At the PBE0@PBE level, K4TeSe [No. 123] shows a calculated band gap of 3.54 eV.

According to GGA-PBE, AgRhO2 [No. 166] (at the lattice parameters of NaRhO2) has a calculated band gap of 0.15 eV.

According to HSE06@PBE, Al3PAs2 [No. 119] has a calculated band gap of 2.11 eV.

At the HSE06@PBE level, matlockite-type BaFCl [No. 129] (pressure: 3 GPa) shows a calculated band gap of 6.72 eV.

According to GGA-PBE, zinc-blende AlAs [No. 216] has a calculated band gap of 1.50 eV. In experiments on it, the band gap is 2.16 eV (approximate).

According to HSE, Ruddlesden-Popper Sr2TiO4 [No. 139] has a calculated band gap of 3.45 eV. In experiments on it, the band gap is 3.52 eV (powder, 295 K, diffuse reflectance).

At the HSEsol level, zinc-blende GaAs [F-43m] shows a calculated band gap of 1.19 eV. When GaAs (F-43m) is measured, the band gap is 1.42 eV (300 K, bulk).

At the r²SCAN level, B2 YZn (ε_[001] = -3%, uniaxial) shows a calculated band gap of 0.00 eV. Experiment gives unstrained YZn (Pm-3m) a band gap of 0 eV (a metal, no gap).

According to GGA-PBE, BAlP2 [No. 156] has a calculated band gap of 0.39 eV.

According to LDA, zinc-blende ZnS has a calculated band gap of 2.12 eV. Measurements on it find a band gap of 3.7 eV (sphalerite, 0 K).

According to TASK, monoclinic ZrO2 [P21/c] (at 12 GPa) has a calculated band gap of 5.42 eV. In experiments on ZrO2 (P21/c) at ambient pressure, the band gap is 5.5 eV.

According to SCAN, CsO [No. 194] has a calculated band gap of 2.32 eV.